* trigonal Pt₃Ag₂Cu (No. 164), +2% uniaxial strain along [11-20]: DFT-r2SCAN near-Fermi-level density of states (DOS, window half-width ≈ 0.2 eV) 0.401 states/eV per atom, E_strained − E_unstrained 3.953 meV per atom, σ (uniaxial, tension positive) 3.986 GPa
* CsRbInBr5 (Pmmm): SevenNet-l3i5 (machine-learned potential) highest Γ-point phonon frequency of the simulation cell 174.2 cm^-1
* trigonal Mg₂CdHgTe₄ (No. 156), +2% biaxial strain in the (0001) plane: DFT-r2SCAN (remark: without LO-TO splitting) highest optical phonon frequency at Γ 258 cm^-1
* trigonal B₃N₂Sb (No. 156): DFT-r2SCAN volume per atom 10 Å^3/atom
* Al3PAs2 (I-4m2), +1% biaxial strain in the (001) plane: SG4 volume per atom 22 Å^3/atom
* Ti5In (P-62m), -1% biaxial strain in the (0001) plane: DFT-HSE06 (remark: without LO-TO splitting) highest optical phonon frequency at Γ 282 cm^-1
* monoclinic CaMo₂O₅ (No. 11), +3% biaxial strain in the (100) plane, other dimensions held: PET-MAD-S 1.6 (machine-learned potential) E_strained − E_unstrained 20.37 meV per atom, average in-plane stress (tensile positive) 7.616 GPa
* ZrNbAs (I4/mmm): DFT-r2SCAN volume per atom 18 Å^3/atom
* LuMoO4Br (P-1), -1.6% uniaxial strain along [001]: DFT-PBEsol calculated minimum direct band gap 1.966 eV
* Nb2MoPt (P4/mmm): r²SCAN-L volume per atom 17 Å^3/atom
* monoclinic BaMgYWO₆ (No. 8): vdW-DF-C09 near-Fermi-level density of states (DOS, window half-width ≈ 0.2 eV) 0.561 states/eV per atom
* trigonal Sn₃Pt₂S₈Se₂ (No. 156): r²SCAN+D3(BJ) hole effective mass (harmonic mean over directions) 1.718 m0
* cubic Sn₂C (No. 225): DFT-PBEsol (remark: without LO-TO splitting) highest optical phonon frequency at Γ 122 cm^-1
* rhombohedral GaAlBi₂ (No. 160): PBEsol+D3 (remark: doubtful: it includes the strain energy of another functional's geometry) ΔE_f 0.1 eV atom⁻¹
* FrRb2TaO4 (I-42m): DFT-HSE06 ΔE_f -2.2 eV atom⁻¹
* monoclinic In₄NP₂As (No. 8): MACE-MPA-0 (machine-learned potential) (remark: without LO-TO splitting) highest optical phonon frequency at Γ 459 cm^-1
* wurtzite SiC, +3.6% shear strain between [11-20] and [1-100]: Tersoff (force field) (remark: without LO-TO splitting) highest optical phonon frequency at Γ 1018 cm^-1 [experiment: unstrained SiC (3-layer polytype, F-43m): highest zone-centre phonon = 795 cm⁻¹ (Raman)]
* monoclinic WSnS₂Te₂ (No. 5): PET-OMat-S (machine-learned potential) compression modulus 6 GPa
* orthorhombic KLi₂Sb (No. 59): DFT-PBEsol lowest q = 0 optical phonon frequency ν_opt (minus sign if imaginary) 75.10 cm^-1
* lonsdaleite (C): DFT-r2SCAN calculated band gap E_g 3.6 eV [experiment: C (diamond, Fd-3m): band gap = 5.6 eV (300 K)]
* cubic WRu₂Li (No. 225), on the lattice of WRu2Zn: DFT-PBEsol intrinsic resistivity at 300 K 24 μΩ cm
* Ta2PtPd (Cmmm), +1.5% biaxial strain in the (001) plane: BLYP (remark: doubtful) E_strained − E_unstrained 9.024 meV per atom
* InGa2P2As (I-4m2), at 0.5 GPa: DFT-r2SCAN (remark: without LO-TO splitting) highest optical phonon frequency at Γ 358 cm^-1
* cubic SrSnF₆ (No. 225): DFT-r2SCAN average electronic part of the relative permittivity 1.788, polarization-averaged long-wavelength refractive index 1.337, refractive index difference n_e − n_o 0.000
* monoclinic Ca₄Au₂SbP (No. 10), on the lattice of Ca4Au2AsP: PET-OMat-S (machine-learned potential) (remark: without LO-TO splitting) highest optical phonon frequency at Γ 261 cm^-1
* ZnTiO3 (P-1), +2% biaxial strain in the (001) plane: PBEsol+DMFT calculated band gap E_g 3.9 eV [experiment: unstrained ZnTiO3 (R-3): band gap = 3.1 eV]
* orthorhombic YLaSi₂ (No. 38): DFT-PBEsol (remark: without LO-TO splitting) highest optical phonon frequency at Γ 337 cm^-1
* trigonal Sr₂CN₂F₂ (No. 164), -0.5% uniaxial strain along [1-100]: DFT-HSE06 calculated minimum direct band gap 4.980 eV, E_strained − E_unstrained 0.093 meV per atom, σ (uniaxial, tension positive) -0.354 GPa
* monoclinic CsAuO₂ (No. 12): DFT-r2SCAN optical absorption threshold at 10 per micron 3.156 eV, reflectance (589 nm) 16.30 %, 589 nm refractive index 2.354, k (589 nm) 0.015, 193 nm refractive index 1.991
* tetragonal Hf₃Cu₂ (No. 139), at 4 GPa: DFT-r2SCAN volume per atom 17 Å^3/atom
* orthorhombic Sc₂S₂BrI (No. 25): rVV10 (remark: without LO-TO splitting) highest optical phonon frequency at Γ 322 cm^-1
* KH2N (P21/m): DFT-PBEsol cell length a 4.526 angstrom, lattice parameter b 3.699 angstrom, c-axis length 6.121 angstrom, volumetric mass density 1.801 g/cm3, mean nearest-neighbor separation 1.463 angstrom, β (conventional cell) 97.46 ° [experiment: a = 4.586, b = 3.904, c = 6.223 Å (on the paper's own axes), density = 1.64 g/cm³ (298 K)]